Calculations on tetragonal AgCuMgSiSe$_{4}$ (space group #82) with PBEsol+D3(BJ)-ATM yield a formation enthalpy of -0.4 eV per atom. With HISS, we obtain for cubic GaRh (space group #221) (using the CoGa cell parameters) a theoretical band gap of 0.0 eV. Calculations on rhombohedral In$_{2}$N (space group #166) with r2SCAN+D3(BJ) yield a lowest zone-center optical phonon frequency (negative if imaginary) of 37.63 cm-1. Calculations on trigonal LuNaTe$_{2}$ (space group #164) with GGA-PBEsol yield a theoretical lowest direct bandgap of 1.871 eV. Calculations on dhcp Pd with r²SCAN yield a ρ$_{ab}$ (phonon-limited, 300 K) of 16.34 μΩ cm, a phonon-limited resistivity along the c axis at room temperature of 29.17 μΩ cm and an electron mean free path λ (300 K) of 4.437 nm. In experiments on Pd (Fm-3m), the resistivity is 10.73 μΩ cm (polycrystal, 298 K). In experiments on Pd (fcc, Fm-3m), the resistivity is 10.8 μΩ cm (273 K). With GGA-PBEsol, we obtain for tetragonal ordered AgIn$_{0.5}$Ga$_{0.5}$Se$_{2}$ (space group #121) a cell volume per atom of 26 Å³/atom. With r²SCAN, we obtain for tetragonal MnCrCaP$_{2}$ (space group #119) (under biaxial strain of +3% in the (100) plane) a net magnetization of 0.9 μ_B/atom. With AM05, we obtain for monoclinic TaLaCa$_{2}$O$_{6}$ (space group #12) (under +3.38% shear between [100] and [010]) a theoretical band gap of 3.4 eV. With PBEsol+D3(BJ), we obtain for monoclinic Sn$_{2}$AgCuN$_{2}$O$_{2}$ (space group #6) (using the CuAgGe$_{2}$N$_{2}$O$_{2}$ cell parameters) a theoretical band gap of 0.0 eV. Calculations on Ni5Ag (space group Cmmm) with r2SCAN-L (remark: doubtful: it includes the strain energy of another functional's geometry) yield a formation enthalpy of 0.2 eV per atom. With HSE, we obtain for Al7As5Sb2 (space group R3m) (at 6 GPa) a theoretical band gap of 0.9 eV. Calculations on orthorhombic AgPt$_{2}$Pd$_{2}$Eu (space group #44) with SevenNet-0 (machine-learned potential) yield a Voigt–Reuss–Hill shear modulus of 42.53 GPa, a VRH Young's modulus of 115.1 GPa, a Poisson's ratio (Hill) of 0.354, a polycrystalline longitudinal elastic wave velocity v$_{l}$ of 3.822 km/s, an isotropic aggregate V$_{S}$ of 1.819 km/s and an elastic Debye temperature θ$_{D}$ of 230.0 K. Calculations on hexagonal Sn$_{2}$Al$_{3}$CuZr$_{3}$ (space group #189) with GGA-PBEsol (remark: doubtful: the average over energy may be far from the value at the Fermi level itself, and can even change the other way) yield a density of states within about 0.2 eV of the Fermi energy of 0.242 states/eV per atom. With r²SCAN, we obtain for φ-In$_{2}$Ag (space group #140) (0.5 GPa) a lowest zone-center optical phonon frequency (negative if imaginary) of 46.44 cm-1. With r²SCAN, we obtain for orthorhombic Rh$_{5}$Mo$_{3}$ (space group #38) a lattice parameter a of 4.371 Å, a b-axis lattice constant of 5.453 Å, a lattice parameter c of 9.559 Å, a volumetric mass density of 11.69 g/cc, a mean nearest-neighbour distance of 2.691 Å and an average nearest-neighbor distance around Mo (CN = 12) of 2.723 Å. With r²SCAN, we obtain for orthorhombic MgTe (space group #59) a cell volume per atom of 36 Å³/atom. Measurements on MgTe (P63mc) find a volume of 32.42 Å³/atom (diffraction). With HSE, we obtain for LiInTe2 (space group P-3m1) a theoretical lowest direct bandgap of 1.512 eV. Experiment gives LiInTe2 (tetragonal, I-42d) a band gap of 1.5 eV (direct). With B1WC, we obtain for tetragonal Al$_{4}$ScP$_{5}$ (space group #82) a theoretical band gap of 2.6 eV. With SevenNet-0 (machine-learned potential), we obtain for cubic Ga$_{4}$AsBi$_{3}$ (space group #215) a lowest zone-center optical phonon frequency (negative if imaginary) of 48.33 cm-1. Calculations on rhombohedral BiTaLi$_{2}$O$_{6}$ (space group #146) (under biaxial strain of +0.5% in the (0001) plane) with r²SCAN yield a strain perpendicular to the (0001) plane of -0.328 %. Calculations on tetragonal WCaSrBaO$_{6}$ (space group #82) with MACE-MPA-0 (machine-learned potential) yield a cell volume per atom of 15 Å³/atom. With PBE0, we obtain for HfSn5Se12 (space group C2) (remark: doubtful: it relaxed to a cell whose proportions differ from the given one's by over 8%) a theoretical band gap of 2.8 eV. With MS-B86bl, we obtain for fluorite-type PtSn2 (space group Fm-3m) a cell volume per atom of 23 Å³/atom. Experiment gives it a volume of 22.19 Å³/atom (diffraction). With CAM-B3LYP, we obtain for trigonal TlCaO$_{6}$I (space group #149) (using the BaTlO$_{6}$I cell parameters) a theoretical lowest direct bandgap of 5.790 eV.